Calculated properties

According to DFT (PBEsol), Si4Ge3C (space group P-43m) (-1.5% uniaxial strain along [111], other dimensions held) (remark: doubtful: it includes the strain energy of another functional's geometry) has an E_strain of 0.125 meV/atom. According to DFT (PBE), Zr3C (space group P6_322) has an E_form of -0.42 eV/atom. According to DFT (PBE), Ba2ZrPbO6 (space group P4/mmm) (-3% uniaxial strain along [001]) has a calculated electronic band gap of 1.00 eV. At the DFT (PBE) level, double perovskite BiNaCs2I6 (-0.75% biaxial strain in the (111) plane) (remark: doubtful) shows a harmonic mean of the directional hole effective masses of 1.048 m_e. According to MACE-MPA-0 (machine-learned potential), calcium tungsten oxide (space group I4_1/a) (-1% biaxial strain in the (001) plane) has an E_strain of 1.355 meV/atom and a mean in-plane stress (negative in compression) of -1.630 GPa. According to SCAN, AuSbS2 (space group C2/m) (at 4 GPa) has a calculated electronic band gap of 0.00 eV. At the r2SCAN meta-GGA level, Sn2PbBaO6 (space group P4/mmm) (-1.6% uniaxial strain along [110]) shows a unit-cell parameter a of 4.086 Å, a lattice parameter c of 8.243 Å, a crystal density of 8.182 g/cm3, a mean nearest-neighbour distance of 2.209 Å, a d_min(O–first shell) of 2.041 Å and a maximum first-shell O–neighbour separation r_max of 2.081 Å. According to RPBE, Sn4Ag3Au (space group P2/m) has an electronic density of states near the Fermi level (within about 0.2 eV) of 0.400 states/eV per atom. According to DFT (PBE), Zr3HfO8 (space group Pmm2) (+1% biaxial strain in the (001) plane) has a unit-cell parameter a of 3.652 Å, a cell parameter along the b axis of 7.303 Å, a lattice parameter c of 5.246 Å, a crystal density of 6.885 g/cm3, a mean nearest-neighbour distance of 2.084 Å and a d_min(Zr–first shell) of 2.084 Å. At the DFT (PBEsol) level, ZnHgCd3S5 (space group Cm) shows a cell volume per atom of 23.6 A^3/atom. According to DFT-LDA, chromium diiodide (space group P2_1) (-2% uniaxial strain along [100]) has a net spin moment of 0.00 μ_B/atom. At the DFT (PBE) level, cubic cesium lead trichloride (space group Pm-3m) shows a crystal density of 3.917 g/cm3, a mean nearest-neighbour distance of 3.109 Å, a unit-cell parameter a of 5.741 Å and an average distance from the Cl site to its 2 nearest neighbors of 2.871 Å. As measured, it has a density of 4.168 g/cm³ (cubic perovskite, 323 K, X-ray) and a = 5.605 Å (cubic). According to HSE06 hybrid DFT, a freestanding sheet of SnZrS2Se2 (remark: doubtful) has an electron affinity (EA) of 6.24 eV. At the PET-OMat-S (machine-learned potential) level, CoTi (space group Pm-3m) (-1.5% biaxial strain in the (001) plane) shows a cell volume per atom of 13.1 A^3/atom. At the DFT (PBEsol) level, Cu2La (space group P6/mmm) (at 3 GPa) shows an electronic density of states near the Fermi level (within about 0.2 eV) of 0.574 states/eV per atom and a mean Fermi speed of 5.419 10⁵ m/s. According to DFT (PBE), WAlN2 (space group P63/mmc) has an electronic density of states near the Fermi level (within about 0.2 eV) of 0.314 states/eV per atom. According to PBE+U, PbMn2NaF9 (space group C2/c) has a largest single-site spin moment (m_max) of 3.880 Bohr magnetons. At the HSE06 hybrid DFT level, K2SnCl6 (space group P21/c) shows a calculated electronic band gap of 4.21 eV. At the SevenNet-l3i5 (machine-learned potential) level, Ge7Sn (space group P3m1) (+1.5% biaxial strain in the (0001) plane) shows a cell volume per atom of 25.6 A^3/atom. At the DFT (PBEsol) level, InSc3YN5 (space group Cm) shows a harmonic mean of the directional hole effective masses of 0.527 m_e. At the PET-OMat-S (machine-learned potential) level, SnSi5Ge6 (space group Pmm2) shows a cell volume per atom of 23.1 A^3/atom. According to AM05, Ni5Co4Fe2Mn (space group Pmmm) (at 12 GPa) has a net spin moment of 1.24 μ_B/atom. At the DFT-LDA level, OsSi (space group P63/mmc) (started as wurtzite) shows a cell volume per atom of 16.9 A^3/atom. Experiment gives OsSi (P213) a volume of 13.22 Å³/atom (diffraction). According to DFT-LDA, V4ZrN5 (space group I4/mmm) has a cell volume per atom of 9.1 A^3/atom.